Simulation summary

SevenNet-0 (machine-learned potential) gives La2MnCoSi2 (P-4m2) a C44 of 20.06 GPa.

PET-MAD-S 1.6 (machine-learned potential) gives BaHfNCl (R3m) a C44 of 31.77 GPa, a Hill-averaged Poisson ratio of 0.222, a polycrystalline P-wave velocity of 3.988 km/s, a shear sound speed (polycrystalline) of 2.385 km/s and a ΘD (elastic) of 289.8 K.

PET-OMat-S (machine-learned potential) predicts that Hf2Zr2CN3 (P-6m2) has a C44 of 71.48 GPa.

DFT-PBE predicts that Cu3Au-type NbIr3 has a C44 of 251.0 GPa, a Hill-averaged Poisson ratio of 0.231, a polycrystalline P-wave velocity of 5.680 km/s, a shear sound speed (polycrystalline) of 3.360 km/s and a ΘD (elastic) of 449.0 K.

MACE-MPA-0 (machine-learned potential) predicts that Ta3W3N4 (P4mm) has a C44 of 72.19 GPa, a Hill-averaged Poisson ratio of 0.352, a polycrystalline P-wave velocity of 5.105 km/s, a shear sound speed (polycrystalline) of 2.437 km/s and a ΘD (elastic) of 359.5 K.

GFN1-xTB (tight binding) predicts that Al2PAs (P3m1) has a C44 of 26.96 GPa, a Hill-averaged Poisson ratio of 0.292, a calculated Vickers hardness (empirical relation) of 4.976 GPa, a polycrystalline P-wave velocity of 6.025 km/s, a shear sound speed (polycrystalline) of 3.264 km/s and a ΘD (elastic) of 390.2 K.

PET-OMat-S (machine-learned potential) predicts that PdPt2Ni9 (P4/mmm) has a C44 of 115.0 GPa.

DFT-r2SCAN gives CsCl-type ZnRh a C44 of 105.9 GPa, a Hill-averaged Poisson ratio of 0.319, a polycrystalline P-wave velocity of 5.297 km/s, a shear sound speed (polycrystalline) of 2.733 km/s and a ΘD (elastic) of 382.7 K.

PET-OMat-S (machine-learned potential) gives MgZn4Se5 (R3m) a C44 of 20.39 GPa, a Hill-averaged Poisson ratio of 0.301, a polycrystalline P-wave velocity of 4.283 km/s, a shear sound speed (polycrystalline) of 2.284 km/s and a ΘD (elastic) of 262.3 K.

SevenNet-l3i5 (machine-learned potential) predicts that Nb3V3As2 (R32) has a C44 of 94.67 GPa, a Hill-averaged Poisson ratio of 0.330, a polycrystalline P-wave velocity of 6.399 km/s, a shear sound speed (polycrystalline) of 3.225 km/s and a ΘD (elastic) of 432.5 K.

EAM (force field) gives Zr2FePd3 (R-3m) a C44 of 50.80 GPa, a Hill-averaged Poisson ratio of 0.365, a polycrystalline P-wave velocity of 5.518 km/s, a shear sound speed (polycrystalline) of 2.544 km/s and a ΘD (elastic) of 334.0 K.

PET-OMat-S (machine-learned potential) predicts that Zn6SSe4Te (P3m1) has a C44 of 23.20 GPa, a Hill-averaged Poisson ratio of 0.288, a polycrystalline P-wave velocity of 4.232 km/s, a shear sound speed (polycrystalline) of 2.309 km/s and a ΘD (elastic) of 265.9 K.

PET-OMat-S (machine-learned potential) gives Pb2Si4CGe5 (P3m1) a C44 of 6.91 GPa.

MACE-MPA-0 (machine-learned potential) gives K2Sb2TiS6 (P-3) a C44 of 8.02 GPa.

DFT-PBE gives GaSb (R-3m) a C44 of 24.68 GPa, a Hill-averaged Poisson ratio of 0.242, a calculated Vickers hardness (empirical relation) of 3.976 GPa, a polycrystalline P-wave velocity of 3.875 km/s, a shear sound speed (polycrystalline) of 2.261 km/s and a ΘD (elastic) of 238.0 K. Experiment gives GaSb (F-43m) a Knoop hardness of 4.5 GPa, a longitudinal speed of sound of 4.26 km/s (298 K) and a transverse speed of sound of 2.52 km/s. Experiment gives GaSb (zincblende, F-43m) a Poisson's ratio of 0.31 and a Debye temperature of 269 K (calorimetric, low-temperature limit).

PET-OMAD-S (machine-learned potential) predicts that GaBAsSb (R3m) has a C44 of 41.89 GPa, a Hill-averaged Poisson ratio of 0.245, a calculated Vickers hardness (empirical relation) of 7.338 GPa, a polycrystalline P-wave velocity of 5.024 km/s, a shear sound speed (polycrystalline) of 2.920 km/s and a ΘD (elastic) of 354.2 K.

DFT-PBEsol predicts that In2NAs (P-4m2) has a C44 of 36.56 GPa, a Hill-averaged Poisson ratio of 0.340, a calculated Vickers hardness (empirical relation) of 4.540 GPa, a polycrystalline P-wave velocity of 4.436 km/s, a shear sound speed (polycrystalline) of 2.183 km/s and a ΘD (elastic) of 264.7 K.

DFT-r2SCAN predicts that InC (Fm-3m) (lattice fixed to that of InN) has a C44 of 63.35 GPa, a Hill-averaged Poisson ratio of 0.327, a polycrystalline P-wave velocity of 6.140 km/s, a shear sound speed (polycrystalline) of 3.111 km/s and a ΘD (elastic) of 445.4 K.

MACE-MPA-0 (machine-learned potential) predicts that NaLaHf2O6 (P4/mmm) has a C44 of 61.03 GPa, a Hill-averaged Poisson ratio of 0.301, a polycrystalline P-wave velocity of 6.153 km/s, a shear sound speed (polycrystalline) of 3.282 km/s and a ΘD (elastic) of 454.6 K.

PET-OMat-S (machine-learned potential) gives CrFeGe (P-62m) (remark: doubtful: it relaxed to a cell whose proportions differ from the given one's by over 8%) a C44 of 88.08 GPa.

SevenNet-0 (machine-learned potential) gives Hg2Zn6S7Se (P3m1) a C44 of 20.01 GPa.

DFT-PBEsol predicts that LuH2 (lutetium dihydride) (Fm-3m) (lattice fixed to that of LaH2) has a C44 of 26.70 GPa, a Drude ħω_p (rms average over x, y and z) of 4.233 eV, a ρ0λ averaged over transport directions of 17.42 10⁻¹⁶ Ω m², a Hill-averaged Poisson ratio of -0.065, a polycrystalline P-wave velocity of 2.799 km/s and a shear sound speed (polycrystalline) of 2.038 km/s.

MACE-MPA-0 (machine-learned potential) gives BaCaSn2O6 (P4/mmm) a C44 of 69.54 GPa, a Hill-averaged Poisson ratio of 0.262, a polycrystalline P-wave velocity of 6.417 km/s, a shear sound speed (polycrystalline) of 3.642 km/s and a ΘD (elastic) of 499.7 K.

MACE-MPA-0 (machine-learned potential) gives Hf2GeSiO8 (I-4) a C44 of 76.54 GPa, a Hill-averaged Poisson ratio of 0.311, a polycrystalline P-wave velocity of 6.669 km/s, a shear sound speed (polycrystalline) of 3.494 km/s and a ΘD (elastic) of 535.5 K.

Stillinger-Weber (force field) predicts that CdZn3S2Se2 (R3m) has a C44 of 30.12 GPa, a Hill-averaged Poisson ratio of 0.301, a polycrystalline P-wave velocity of 4.897 km/s, a shear sound speed (polycrystalline) of 2.611 km/s and a ΘD (elastic) of 307.7 K.

MACE-MPA-0 (machine-learned potential) predicts that Ti3W2Si3 (P6_3/mcm) has a C44 of 73.96 GPa.

PET-MAD-S 1.6 (machine-learned potential) predicts that Ga4PAsSb2 (P3m1) has a C44 of 29.97 GPa, a Hill-averaged Poisson ratio of 0.246, a calculated Vickers hardness (empirical relation) of 5.377 GPa, a polycrystalline P-wave velocity of 4.514 km/s, a shear sound speed (polycrystalline) of 2.620 km/s and a ΘD (elastic) of 295.5 K.

SevenNet-l3i5 (machine-learned potential) gives Sc2MnFeSi2 (P-4m2) a C44 of 28.49 GPa.

GFN1-xTB (tight binding) predicts that AlP (R-3m) has a C44 of 25.78 GPa.

PET-MAD-S 1.6 (machine-learned potential) gives W3MoO12 (P4/mmm) a C44 of 63.64 GPa, a Hill-averaged Poisson ratio of 0.273, a polycrystalline P-wave velocity of 7.656 km/s, a shear sound speed (polycrystalline) of 4.277 km/s and a ΘD (elastic) of 593.0 K.

PET-OMat-S (machine-learned potential) gives YScInN3 (P3m1) a C44 of 75.28 GPa, a Hill-averaged Poisson ratio of 0.262, a polycrystalline P-wave velocity of 6.796 km/s, a shear sound speed (polycrystalline) of 3.859 km/s and a ΘD (elastic) of 542.2 K.

DFT-PBEsol gives SnAlS2F (P4/mmm) a C44 of 48.53 GPa.